We ran PET-OMAD-S (machine-learned potential) on ordered Mg<sub>0.25</sub>Cd<sub>0.75</sub>Te in Cm and found that its G<sub>H</sub> is 12.34 GPa, its isotropic Young's modulus in the Voigt–Reuss–Hill (VRH) scheme is 33.46 GPa, its Γ-point frequency of the computational cell's topmost phonon branch is 249.3 1/cm, its energy of mixing ΔE<sub>mix</sub> (reference states: CdTe and MgTe, both in space group P63mc) is 2.819 meV/atom, its Poisson's ratio (Voigt–Reuss–Hill average) is 0.355 and its v<sub>L</sub> (polycrystal) is 3.216 km s⁻¹.

We ran PBEsol on 2H-silicon carbide (+3% equibiaxial strain in (0001)) and found that its G<sub>H</sub> is 173.5 GPa, its isotropic Young's modulus in the Voigt–Reuss–Hill (VRH) scheme is 393.1 GPa, its elastic modulus C<sub>11</sub> is 422.8 GPa, its elastic modulus C<sub>12</sub> is 61.11 GPa and its elastic modulus C<sub>13</sub> is 37.90 GPa. In the lab, unstrained SiC (phase not stated) shows a Young's modulus of 480 GPa (whisker). In the lab, unstrained SiC (α, P63mc) shows a shear modulus of 191 GPa (polycrystal, dynamic resonance).

We ran PBEsol on rock salt strontium telluride and found that its G<sub>H</sub> is 21.92 GPa, its isotropic Young's modulus in the Voigt–Reuss–Hill (VRH) scheme is 54.61 GPa, its elastic modulus C<sub>11</sub> is 86.61 GPa, its elastic modulus C<sub>12</sub> is 10.35 GPa and its elastic modulus C<sub>44</sub> is 14.87 GPa.

We ran PET-OMAD-S (machine-learned potential) on rock salt strontium sulfide and found that its G<sub>H</sub> is 32.16 GPa, its isotropic Young's modulus in the Voigt–Reuss–Hill (VRH) scheme is 79.83 GPa, its elastic modulus C<sub>11</sub> is 117.0 GPa, its elastic modulus C<sub>12</sub> is 18.60 GPa, its elastic modulus C<sub>44</sub> is 24.03 GPa and its Γ-point frequency of the computational cell's topmost phonon branch is 216.3 1/cm.

We ran LDA on BaMg<sub>2</sub>Sb<sub>2</sub> in P-3m1 and found that its G<sub>H</sub> is 27.56 GPa, its isotropic Young's modulus in the Voigt–Reuss–Hill (VRH) scheme is 68.05 GPa, its elastic modulus C<sub>11</sub> is 80.25 GPa, its elastic modulus C<sub>12</sub> is 24.89 GPa and its elastic modulus C<sub>13</sub> is 25.18 GPa.

We ran PET-OMAD-S (machine-learned potential) on CsLaS2 in R-3m and found that its G<sub>H</sub> is 17.47 GPa, its isotropic Young's modulus in the Voigt–Reuss–Hill (VRH) scheme is 45.55 GPa, its elastic modulus C<sub>11</sub> is 61.61 GPa, its elastic modulus C<sub>12</sub> is 25.05 GPa, its elastic modulus C<sub>13</sub> is 26.01 GPa and its elastic modulus C<sub>33</sub> is 71.84 GPa.

When CsCl-type cesium bromide is calculated with LDA, the G<sub>H</sub> is 12.21 GPa, the isotropic Young's modulus in the Voigt–Reuss–Hill (VRH) scheme is 30.72 GPa, the elastic modulus C<sub>11</sub> is 36.71 GPa, the elastic modulus C<sub>12</sub> is 13.41 GPa and the elastic modulus C<sub>44</sub> is 12.59 GPa. In experiments on it, the shear modulus is 8.8 GPa, the Young's modulus is 22 GPa, the C11 is 30.63 GPa (CsCl type, single crystal, 298 K), the C12 is 8.4 GPa (single crystal, 293 K, ultrasonic) and the C44 is 7.5 GPa (CsCl structure, single crystal, 298 K, adiabatic, ultrasonic).

When delafossite copper indium oxide is calculated with LDA, the G<sub>H</sub> is 38.80 GPa, the isotropic Young's modulus in the Voigt–Reuss–Hill (VRH) scheme is 107.1 GPa, the elastic modulus C<sub>11</sub> is 194.3 GPa, the elastic modulus C<sub>12</sub> is 87.02 GPa and the elastic modulus C<sub>13</sub> is 123.0 GPa.

When HgS<sub>2</sub>TeZn<sub>2</sub> in P3m1 is calculated with PET-OMAD-S (machine-learned potential), the G<sub>H</sub> is 20.95 GPa, the isotropic Young's modulus in the Voigt–Reuss–Hill (VRH) scheme is 56.21 GPa, the elastic modulus C<sub>11</sub> is 90.18 GPa, the elastic modulus C<sub>12</sub> is 43.09 GPa, the elastic modulus C<sub>13</sub> is 39.77 GPa and the elastic modulus C<sub>33</sub> is 106.5 GPa.

We ran PBEsol on tetragonal platinum(II) sulfide (+0.5% uniaxial strain parallel to [001]) and found that its G<sub>H</sub> is 34.25 GPa, its isotropic Young's modulus in the Voigt–Reuss–Hill (VRH) scheme is 95.45 GPa, its elastic modulus C<sub>11</sub> is 210.7 GPa, its elastic modulus C<sub>12</sub> is 66.12 GPa and its elastic modulus C<sub>13</sub> is 139.4 GPa.

We ran PET-OMAD-S (machine-learned potential) on C15 HfW<sub>2</sub> and found that its G<sub>H</sub> is 81.19 GPa, its isotropic Young's modulus in the Voigt–Reuss–Hill (VRH) scheme is 216.3 GPa, its elastic modulus C<sub>11</sub> is 309.2 GPa, its elastic modulus C<sub>12</sub> is 167.2 GPa, its elastic modulus C<sub>44</sub> is 88.77 GPa and its Poisson's ratio (Voigt–Reuss–Hill average) is 0.332.

We ran PBEsol on ordered PbTe<sub>0.75</sub>Se<sub>0.25</sub> in Pm-3m and found that its G<sub>H</sub> is 27.41 GPa, its isotropic Young's modulus in the Voigt–Reuss–Hill (VRH) scheme is 68.88 GPa, its Γ-point frequency of the computational cell's topmost phonon branch is 90.38 1/cm, its Poisson's ratio (Voigt–Reuss–Hill average) is 0.256, its v<sub>L</sub> (polycrystal) is 3.172 km s⁻¹ and its transverse acoustic velocity v<sub>T</sub> in polycrystalline form is 1.816 km s⁻¹.

When cubic sodium sulphide is calculated with PET-OMAD-S (machine-learned potential), the G<sub>H</sub> is 15.95 GPa, the isotropic Young's modulus in the Voigt–Reuss–Hill (VRH) scheme is 40.27 GPa, the elastic modulus C<sub>11</sub> is 50.78 GPa, the elastic modulus C<sub>12</sub> is 16.93 GPa, the elastic modulus C<sub>44</sub> is 15.33 GPa and the Γ-point frequency of the computational cell's topmost phonon branch is 236.8 1/cm. Experiment gives it a C11 of 81.4 GPa (antifluorite), a C12 of 33.4 GPa (antifluorite) and a C44 of 21.3 GPa (antifluorite).

When A15 SbV<sub>3</sub> in Pm-3n is calculated with PET-OMAD-S (machine-learned potential), the G<sub>H</sub> is 84.56 GPa, the isotropic Young's modulus in the Voigt–Reuss–Hill (VRH) scheme is 218.9 GPa, the elastic modulus C<sub>11</sub> is 317.1 GPa, the elastic modulus C<sub>12</sub> is 107.4 GPa, the elastic modulus C<sub>44</sub> is 73.21 GPa and the Poisson's ratio (Voigt–Reuss–Hill average) is 0.294.

We ran PBE on antifluorite sodium oxide and found that its G<sub>H</sub> is 30.10 GPa, its isotropic Young's modulus in the Voigt–Reuss–Hill (VRH) scheme is 73.99 GPa, its elastic modulus C<sub>11</sub> is 102.5 GPa, its elastic modulus C<sub>12</sub> is 17.05 GPa and its elastic modulus C<sub>44</sub> is 23.74 GPa.

When chalcopyrite silver gallium telluride is calculated with PET-OMAD-S (machine-learned potential), the G<sub>H</sub> is 17.33 GPa, the isotropic Young's modulus in the Voigt–Reuss–Hill (VRH) scheme is 46.19 GPa, the elastic modulus C<sub>11</sub> is 61.95 GPa, the elastic modulus C<sub>12</sub> is 39.60 GPa, the elastic modulus C<sub>13</sub> is 38.43 GPa and the elastic modulus C<sub>33</sub> is 57.89 GPa.

We ran PBEsol on rock salt cesium chloride and found that its G<sub>H</sub> is 6.78 GPa, its isotropic Young's modulus in the Voigt–Reuss–Hill (VRH) scheme is 17.67 GPa, its elastic modulus C<sub>11</sub> is 34.85 GPa, its elastic modulus C<sub>12</sub> is 5.12 GPa, its elastic modulus C<sub>44</sub> is 3.75 GPa and its Γ-point frequency of the computational cell's topmost phonon branch is 109.0 1/cm. When CsCl (CsCl type, Pm-3m) is measured, the shear modulus is 10.03 GPa (298 K, Hill average from single-crystal constants, ultrasonic pulse). When CsCl (cubic, Pm-3m) is measured, the Young's modulus is 25 GPa (293 K, polycrystal average from single-crystal data).

When hexagonal molybdenum phosphide (under 2 GPa pressure) is calculated with PET-OMAD-S (machine-learned potential), the G<sub>H</sub> is 115.6 GPa, the isotropic Young's modulus in the Voigt–Reuss–Hill (VRH) scheme is 296.6 GPa, the elastic modulus C<sub>11</sub> is 313.8 GPa, the elastic modulus C<sub>12</sub> is 134.2 GPa, the elastic modulus C<sub>13</sub> is 193.2 GPa and the elastic modulus C<sub>33</sub> is 441.2 GPa.

We ran PBEsol on scheelite-type calcium molybdate and found that its G<sub>H</sub> is 36.53 GPa, its isotropic Young's modulus in the Voigt–Reuss–Hill (VRH) scheme is 95.44 GPa, its elastic modulus C<sub>11</sub> is 144.5 GPa, its elastic modulus C<sub>12</sub> is 65.42 GPa and its elastic modulus C<sub>13</sub> is 49.21 GPa. In the lab, it shows a shear modulus of 39.9 GPa (powellite, single crystal, 298 K, isotropic average), a Young's modulus of 103 GPa, a C11 of 144 GPa (powellite, single crystal, 298 K), a C12 of 64.8 GPa (single crystal, 293 K) and a C13 of 44.8 GPa (single crystal, 293 K).

We ran PET-OMAD-S (machine-learned potential) on ordered YSe<sub>0.5</sub>S<sub>0.5</sub> in P4/mmm and found that its G<sub>H</sub> is 33.68 GPa, its isotropic Young's modulus in the Voigt–Reuss–Hill (VRH) scheme is 90.38 GPa, its Γ-point frequency of the computational cell's topmost phonon branch is 259.4 1/cm, its energy of mixing ΔE<sub>mix</sub> (reference states: YS and YSe, both in space group Fm-3m) is 21.93 meV/atom, its Poisson's ratio (Voigt–Reuss–Hill average) is 0.342 and its v<sub>L</sub> (polycrystal) is 5.031 km s⁻¹.

We ran PET-OMAD-S (machine-learned potential) on rock salt cesium hydride in Fm-3m and found that its G<sub>H</sub> is 6.62 GPa, its isotropic Young's modulus in the Voigt–Reuss–Hill (VRH) scheme is 16.07 GPa, its elastic modulus C<sub>11</sub> is 24.29 GPa, its elastic modulus C<sub>12</sub> is 1.84 GPa, its elastic modulus C<sub>44</sub> is 4.58 GPa and its Poisson's ratio (Voigt–Reuss–Hill average) is 0.213.

We ran PET-OMAD-S (machine-learned potential) on Rh<sub>3</sub>Ti in Pm-3m and found that its G<sub>H</sub> is 130.9 GPa, its isotropic Young's modulus in the Voigt–Reuss–Hill (VRH) scheme is 330.9 GPa, its elastic modulus C<sub>11</sub> is 349.0 GPa, its elastic modulus C<sub>12</sub> is 175.6 GPa, its elastic modulus C<sub>44</sub> is 172.6 GPa and its Poisson's ratio (Voigt–Reuss–Hill average) is 0.264.

When zinc-blende CdS in F-43m is calculated with r2SCAN, the G<sub>H</sub> is 17.09 GPa, the isotropic Young's modulus in the Voigt–Reuss–Hill (VRH) scheme is 46.87 GPa, the elastic modulus C<sub>11</sub> is 72.91 GPa, the elastic modulus C<sub>12</sub> is 54.39 GPa and the elastic modulus C<sub>44</sub> is 25.75 GPa. In the lab, CdS (P63mc) shows a Young's modulus of 42 GPa. In the lab, CdS (hexagonal, P63mc) shows a shear modulus of 15 GPa (293 K, polycrystal average from single-crystal data).

When ordered ZnSe<sub>0.75</sub>S<sub>0.25</sub> in P-43m is calculated with PBEsol, the G<sub>H</sub> is 29.62 GPa, the isotropic Young's modulus in the Voigt–Reuss–Hill (VRH) scheme is 77.60 GPa, the Γ-point frequency of the computational cell's topmost phonon branch is 286.8 1/cm, the energy of mixing ΔE<sub>mix</sub> (reference states: ZnSe and ZnS, both in space group F-43m) is 7.298 meV/atom, the Poisson's ratio (Voigt–Reuss–Hill average) is 0.310 and the v<sub>L</sub> (polycrystal) is 4.593 km s⁻¹.

When beta-lead(II) fluoride (under 10 GPa pressure) is calculated with PET-OMAD-S (machine-learned potential), the G<sub>H</sub> is 20.38 GPa, the isotropic Young's modulus in the Voigt–Reuss–Hill (VRH) scheme is 57.85 GPa, the elastic modulus C<sub>11</sub> is 147.1 GPa, the elastic modulus C<sub>12</sub> is 105.9 GPa, the elastic modulus C<sub>44</sub> is 20.22 GPa and the Poisson's ratio (Voigt–Reuss–Hill average) is 0.419. Measurements on PbF2 (Fm-3m) at ambient pressure find a C44 of 20.84 GPa (single crystal, single-crystal elastic measurement). Measurements on PbF2 (cubic, Fm-3m) at ambient pressure find a C11 of 88.8 GPa (single crystal, 300 K) and a C12 of 47.2 GPa (single crystal, 300 K). Measurements on PbF2 (fluorite, Fm-3m) at ambient pressure find a shear modulus of 22.43 GPa (298 K, Hill average of single-crystal elastic constants, resonance) and a Poisson's ratio of 0.334 (single crystal, 298 K, Hill average of single-crystal constants, resonance). Measurements on PbF2 (β, Fm-3m) at ambient pressure find a Young's modulus of 60.6 GPa.

We ran GFN1-xTB (tight binding) on β-tin silicon and found that its G<sub>H</sub> is 63.39 GPa, its isotropic Young's modulus in the Voigt–Reuss–Hill (VRH) scheme is 161.4 GPa, its elastic modulus C<sub>11</sub> is 216.4 GPa, its elastic modulus C<sub>12</sub> is 58.49 GPa, its elastic modulus C<sub>13</sub> is 94.74 GPa and its elastic modulus C<sub>33</sub> is 146.5 GPa. In experiments on Si (Fd-3m), the shear modulus is 66.2 GPa. In experiments on Si (diamond cubic, Fd-3m), the Young's modulus is 179 GPa (298 K).

When TiCu2Al in Fm-3m is calculated with PET-OMAD-S (machine-learned potential), the G<sub>H</sub> is 50.45 GPa, the isotropic Young's modulus in the Voigt–Reuss–Hill (VRH) scheme is 134.2 GPa, the elastic modulus C<sub>11</sub> is 157.5 GPa, the elastic modulus C<sub>12</sub> is 118.7 GPa, the elastic modulus C<sub>44</sub> is 93.63 GPa and the Poisson's ratio (Voigt–Reuss–Hill average) is 0.330.

When Li2PdO2 in Immm (-0.75% uniaxial strain along [010]) is calculated with PBEsol, the G<sub>H</sub> is 46.77 GPa, the isotropic Young's modulus in the Voigt–Reuss–Hill (VRH) scheme is 121.6 GPa, the E<sub>strain</sub> is 0.246 meV/atom, the σ (uniaxial, tension positive) is -0.975 GPa and the Poisson's ratio (Voigt–Reuss–Hill average) is 0.300.

When hafnium silicate in I4<sub>1</sub>/amd (under 6 GPa pressure) is calculated with PBEsol, the G<sub>H</sub> is 113.3 GPa, the isotropic Young's modulus in the Voigt–Reuss–Hill (VRH) scheme is 296.6 GPa, the elastic modulus C<sub>11</sub> is 484.8 GPa, the elastic modulus C<sub>12</sub> is 89.47 GPa and the elastic modulus C<sub>13</sub> is 169.2 GPa. Measurements on HfSiO4 (I41/amd) at ambient pressure find a Young's modulus of 297 GPa (powder, nanoindentation).

When Te<sub>2</sub>TlY in R-3m is calculated with PBEsol, the G<sub>H</sub> is 21.88 GPa, the isotropic Young's modulus in the Voigt–Reuss–Hill (VRH) scheme is 54.64 GPa, the elastic modulus C<sub>11</sub> is 62.75 GPa, the elastic modulus C<sub>12</sub> is 17.10 GPa and the elastic modulus C<sub>13</sub> is 26.59 GPa.

We ran PET-OMAD-S (machine-learned potential) on calcium magnesium metasilicate in R-3 and found that its G<sub>H</sub> is 88.41 GPa, its isotropic Young's modulus in the Voigt–Reuss–Hill (VRH) scheme is 218.8 GPa, its elastic modulus C<sub>11</sub> is 360.9 GPa, its elastic modulus C<sub>12</sub> is 90.09 GPa, its elastic modulus C<sub>13</sub> is 38.00 GPa and its elastic modulus C<sub>33</sub> is 236.3 GPa. In the lab, CaMgSi2O6 (clinopyroxene, C2/c) shows a shear modulus of 67 GPa (298 K). In the lab, CaMgSi2O6 (diopside, C2/c) shows a Young's modulus of 165 GPa (polycrystal, quasi-isotropic average).

When ordered Sr<sub>0.5</sub>Ca<sub>0.5</sub>WO<sub>4</sub> in I-4 is calculated with PET-OMAD-S (machine-learned potential), the G<sub>H</sub> is 31.46 GPa, the isotropic Young's modulus in the Voigt–Reuss–Hill (VRH) scheme is 82.81 GPa, the Γ-point frequency of the computational cell's topmost phonon branch is 904.4 1/cm, the energy of mixing ΔE<sub>mix</sub> (reference states: CaWO<sub>4</sub> and SrWO<sub>4</sub>, both in space group I41/a) is 7.325 meV/atom, the Poisson's ratio (Voigt–Reuss–Hill average) is 0.316 and the v<sub>L</sub> (polycrystal) is 4.299 km s⁻¹.